According to PBEsol, germanium carbide [I4̄m2, tetragonal] (remark: doubtful) has an electronic density of states near the Fermi level (within about 0.2 eV) of 0.188 states/eV per atom.

According to MS2, CsGaCuAs2 [P-4m2] (remark: doubtful) has an electronic density of states near the Fermi level (within about 0.2 eV) of 0.199 states/eV per atom.

At the PBEsol level, a 2D form of rhenium ditelluride (on the lattice of WTe2) shows an electronic density of states near the Fermi level (within about 0.2 eV) of 0.911 states/eV per atom, a spin polarisation near the Fermi level of 46.55 % and a maximum atom-resolved spin moment of 0.705 μ_B.

According to PBE, iron monoaluminide [Pm3̄m, cubic] (+0.8% biaxial strain in the (001) plane) has an electronic density of states near the Fermi level (within about 0.2 eV) of 1.125 states/eV per atom, an average Fermi velocity of 3.028 10⁵ m/s, a spin polarisation near the Fermi level of -75.58 %, a maximum atom-resolved spin moment of 0.753 μ_B, a strain energy per atom of 1.211 meV atom⁻¹ and an average in-plane normal stress (+ tensile, − compressive) of 1.963 GPa. As measured, unstrained FeAl (Pm-3m) has an ordered moment of 0 μB (for Fe).

At the optB88-vdW level, tantalum nitride [F4̄3m, cubic] (on the lattice of HfN) shows an electronic density of states near the Fermi level (within about 0.2 eV) of 0.721 states/eV per atom and an average Fermi velocity of 3.570 10⁵ m/s.

At the TPSS level, Ag1 Re2 [Cmmm, orthorhombic] shows an electronic density of states near the Fermi level (within about 0.2 eV) of 0.882 states/eV per atom.

According to WC, C3 Ge2 Nb1 Si4 [P3m1, trigonal] (at 9 GPa) has an electronic density of states near the Fermi level (within about 0.2 eV) of 0.354 states/eV per atom.

At the PBE level, Mo1 Nb1 S2 Se2 [P6̄m2, hexagonal] shows an electronic density of states near the Fermi level (within about 0.2 eV) of 0.457 states/eV per atom.

According to PBEsol, Bi5 Ga1 [P6̄2m, hexagonal] (remark: doubtful) has an electronic density of states near the Fermi level (within about 0.2 eV) of 0.587 states/eV per atom.

According to rSCAN, Sb [Pm-3m] (at 1.5 GPa) has an electronic density of states near the Fermi level (within about 0.2 eV) of 0.466 states/eV per atom and an average Fermi velocity of 16.20 10⁵ m/s.

According to r²SCAN, Nb2 O6 Pb1 Sr1 [P4/mmm, tetragonal] (-1.2% biaxial strain in the (001) plane) has an electronic density of states near the Fermi level (within about 0.2 eV) of 0.296 states/eV per atom, a strain energy per atom of 4.757 meV atom⁻¹ and an average in-plane normal stress (+ tensile, − compressive) of -4.923 GPa.

According to LDA, C1 Hf1 N1 Ti1 [P4/mmm, tetragonal] (+1.6% uniaxial strain along [001], other dimensions held) has an electronic density of states near the Fermi level (within about 0.2 eV) of 0.313 states/eV per atom and an average Fermi velocity of 6.327 10⁵ m/s.

According to PBE, nickel disilicide [P3̄m1, trigonal] (on the lattice of NiAl2) has an electronic density of states near the Fermi level (within about 0.2 eV) of 0.481 states/eV per atom.

According to PBE, Ge1 Nb1 Si1 Ti1 [Pmm2, orthorhombic] (+1% biaxial strain in the (001) plane) has an electronic density of states near the Fermi level (within about 0.2 eV) of 0.560 states/eV per atom, a strain energy per atom of 3.148 meV atom⁻¹ and an average in-plane normal stress (+ tensile, − compressive) of 3.002 GPa.

At the PBE level, Cu6 Ge1 Sn1 [Pmm2, orthorhombic] shows an electronic density of states near the Fermi level (within about 0.2 eV) of 0.255 states/eV per atom.

At the PBE level, Cu1 Ti1 [P6̄m2, hexagonal] (at 10 GPa) shows an electronic density of states near the Fermi level (within about 0.2 eV) of 0.943 states/eV per atom and an average Fermi velocity of 3.197 10⁵ m/s.

At the PBEsol level, fcc aluminum shows an electronic density of states near the Fermi level (within about 0.2 eV) of 0.408 states/eV per atom and an average Fermi velocity of 14.30 10⁵ m/s.

At the optB86b-vdW level, Co4VZrSi4 [C2/m] (on the lattice of Co4HfZrSi4) shows an electronic density of states near the Fermi level (within about 0.2 eV) of 0.654 states/eV per atom, a spin polarisation near the Fermi level of 12.86 % and a maximum atom-resolved spin moment of 0.906 μ_B.

At the PBE level, Ge1 Pd1 Pt1 Si1 [Pm, monoclinic] (+1% biaxial strain in the (001) plane) shows an electronic density of states near the Fermi level (within about 0.2 eV) of 0.240 states/eV per atom.

At the PBEsol level, B2 ruthenium aluminide [Pm3̄m, cubic] shows an electronic density of states near the Fermi level (within about 0.2 eV) of 0.786 states/eV per atom, an average Fermi velocity of 5.631 10⁵ m/s, a Voigt–Reuss–Hill shear modulus of 114.2 GPa, a Young's modulus E in the Hill approximation of 292.1 GPa, an elastic stiffness constant C11 of 336.1 GPa and an elastic stiffness constant C12 of 161.7 GPa. When RuAl (Pm-3m) is measured, the shear modulus is 106 GPa (polycrystal, experimental column of Table 8) and the Young's modulus is 267 GPa.

According to PBEsol, Mo3 W1 [P2/m, monoclinic] (-1.5% biaxial strain in the (001) plane) has an electronic density of states near the Fermi level (within about 0.2 eV) of 0.584 states/eV per atom, a strain energy per atom of 10.79 meV atom⁻¹ and an average in-plane normal stress (+ tensile, − compressive) of -7.432 GPa.

According to r²SCAN, a 2D form of Se2 Sn1 Te2 Zr1 (remark: doubtful) has an electronic density of states near the Fermi level (within about 0.2 eV) of 0.156 states/eV per atom.

At the LDA (VWN) level, Mg2 Ni1 [I4/mcm, tetragonal] (remark: doubtful) shows an electronic density of states near the Fermi level (within about 0.2 eV) of 0.341 states/eV per atom.

At the PBEsol level, Ag2 H2 Pt1 [Immm, orthorhombic] shows an electronic density of states near the Fermi level (within about 0.2 eV) of 0.157 states/eV per atom.